{"compound": "monoclinic Hf3ScTi4Si8", "space_group": "Pm", "system": "(001) in-plane biaxial strain of +2.4%, no out-of-plane cell relaxation", "method": "PBE", "mean density of states in a window of roughly ±0.4 eV centred on EF [states/eV per atom]": 0.432}
{"compound": "monoclinic HfO2", "method": "revPBE", "electron effective mass m* [m_0]": 1.27}
{"compound": "rhombohedral CrFeCl3Br3", "space_group": "R3", "method": "rev-vdW-DF2", "electron effective mass m* [m_0]": 3.05}
{"compound": "tetragonal GaAlN2", "space_group": "I41/amd", "method": "HSE06@PBE", "calculated band gap [eV]": 3.06}
{"compound": "hollandite KIr4O8", "space_group": "I4/m", "system": "-3% (001) biaxial strain", "method": "PBEsol", "mean density of states in a window of roughly ±0.4 eV centred on EF [states/eV per atom]": 0.504}
{"compound": "CaZn4Cu", "space_group": "Cmmm", "method": "PBEsol", "maximum first-shell Ca–neighbour separation r_max [angstrom]": 3.349}
{"compound": "hexagonal RuWCN", "space_group": "P-6m2", "method": "PW91", "mean density of states in a window of roughly ±0.2 eV centred on EF [states/eV per atom]": 0.659}
{"compound": "WZ InP", "method": "MACE-MPA-0+D3(BJ) (machine-learned potential)", "incompressibility [GPa]": 68, "experiment": "InP (cubic, F-43m): bulk modulus 71 GPa"}
{"compound": "tetragonal GeSiO4", "space_group": "I41md", "method": "PBEsol", "electron effective mass m* [m_0]": 0.34}
{"compound": "zincblende AlP", "method": "PBEsol", "average high-frequency dielectric constant": 8.340, "direction-averaged n(0)": 2.888, "ne − no": 0.000, "experiment": "electronic permittivity 7.54, refractive index 3.03 (near the band-gap wavelength)"}
{"compound": "tetragonal YCo9Al2", "space_group": "I41/amd", "method": "PBE", "magnetic moment per atom [Bohr magnetons per atom]": 0.88}
{"compound": "rhombohedral TiAlO3", "space_group": "R3c", "method": "PBEsol", "mean density of states in a window of roughly ±0.4 eV centred on EF [states/eV per atom]": 0.497, "spin polarization ratio near the Fermi energy [%]": 91.69, "largest local spin magnetic moment μ_spin [μB]": 0.876}
{"compound": "CrTi5ZrN7", "space_group": "I4mm", "system": "+1.2% shear strain between [001] and [100]", "method": "PBEsol", "average nearest-neighbor distance [angstrom]": 2.054, "shortest bond length from Ti to its first coordination sphere [angstrom]": 1.962, "maximum first-shell Ti–neighbour separation r_max [angstrom]": 2.313}
{"compound": "hcp Rh", "space_group": "P63/mmc", "system": "ε_[0001] = -0.5%, uniaxial", "method": "r²SCAN", "mean density of states in a window of roughly ±0.2 eV centred on EF [states/eV per atom]": 1.620, "elastic strain energy [meV per atom]": 0.187, "stress along the uniaxial loading direction (positive for tension) [GPa]": -1.592}
{"compound": "rhombohedral Al4C3", "space_group": "R-3m", "system": "ε_[1-100] = +1.2%, uniaxial", "method": "PBE", "remark": "doubtful", "electron effective mass m* [m_0]": 0.35}
{"compound": "rhombohedral InAl3P4", "space_group": "R3m", "method": "PBE", "atomic volume [Å3/atom]": 22.2}
{"compound": "orthorhombic HfTiNb2N4", "space_group": "Pmm2", "system": "-0.75% (001) biaxial strain", "method": "PET-MAD-S 1.6 (machine-learned potential)", "elastic strain energy [meV per atom]": 1.729, "average in-plane normal stress (+ tensile, − compressive) [GPa]": -3.464}
{"compound": "In4Se3S", "space_group": "P3m1", "method": "r²SCAN+D3(BJ)", "formation energy from the elements [eV per atom]": -0.68}
{"compound": "tetragonal MgCu2GeTe4", "space_group": "I-4", "method": "PET-MAD-S 1.6 (machine-learned potential)", "atomic volume [Å3/atom]": 28.5}
{"compound": "tetragonal InGa3Al2N6", "space_group": "P-4m2", "method": "r²SCAN", "calculated direct gap Eg,dir [eV]": 1.747}
{"compound": "rhombohedral Ge3Si7", "space_group": "R3m", "system": "at a pressure of 6 GPa", "method": "PBE", "volumetric change [%]": -6.267}
{"compound": "monoclinic GeSi2N4", "space_group": "Pm", "system": "+1% (001) biaxial strain", "method": "PET-MAD-S 1.6 (machine-learned potential)", "elastic strain energy [meV per atom]": 2.994, "average in-plane normal stress (+ tensile, − compressive) [GPa]": 4.261}
{"compound": "Mo4SSe7", "space_group": "Pm", "system": "+0.75% biaxial strain in the (001) plane", "method": "HSE06@PBE", "calculated direct gap Eg,dir [eV]": 1.565}
{"compound": "cubic Ni3Si", "space_group": "Pm-3m", "system": "at a pressure of 10 GPa", "method": "CHGNet 0.3.0 (machine-learned potential)", "atomic volume [Å3/atom]": 10.2}
{"compound": "SrSbSe2H", "system": "two-dimensional crystal", "method": "PBEsol", "out-of-plane distance between the outermost atoms [angstrom]": 10.94, "lattice parameter a [angstrom]": 4.057, "average distance from the H site to its 4 nearest neighbors [angstrom]": 2.473}
{"compound": "Ta3Co8Al", "space_group": "C2/m", "system": "at 1.5 GPa", "method": "EAM (force field)", "atomic volume [Å3/atom]": 12.6}
{"compound": "half-Heusler TiCoSb", "space_group": "F-43m", "system": "-3% biaxial strain in the (111) plane", "method": "PBEsol", "ε(0)": 29.3}
{"compound": "LiMnAsO5", "space_group": "P-1", "method": "PBE+U", "magnetic moment per atom [Bohr magnetons per atom]": 0.38}
{"compound": "monoclinic HfZrTi4N6", "space_group": "C2/m", "method": "SevenNet-0 (machine-learned potential)", "remark": "without LO-TO splitting", "highest Γ-point phonon frequency [cm^-1]": 554}
{"compound": "monoclinic IrCo2RuSi4", "space_group": "Pm", "method": "LDA", "mean density of states in a window of roughly ±0.2 eV centred on EF [states/eV per atom]": 0.373}
{"compound": "RbCs4I3Br2", "space_group": "P4/mmm", "method": "PBEsol", "atomic volume [Å3/atom]": 41.9}
{"compound": "orthorhombic In3GaP3As", "space_group": "Amm2", "method": "PET-OMAD-S (machine-learned potential)", "atomic volume [Å3/atom]": 24.7}